DFT results

According to LCBOP (force field), C (space group Fd-3m) (-1.5% biaxial strain in the (001) plane, other dimensions held) has an energy relative to the unstrained cell of 9.810 meV/atom and a mean in-plane stress, positive in tension of -19.06 GPa.
According to DFT (PBE), SiO2 (space group P6222) has a computed smallest direct gap of 5.729 eV. In experiments on SiO2 (P42/mnm), the optical gap is 8.75 eV (single crystal, 290 K, optical absorption threshold).
At the DFT (PBE) level, Sr2HfRuO6 (space group P4/mmm) (+3% biaxial strain in the (110) plane) shows a strain normal to the (110) plane of -1.367 %.
According to EAM (force field), W6Ag (space group Fmmm) (-1.6% biaxial strain in the (100) plane) has a volume of 15.9 Å³/atom.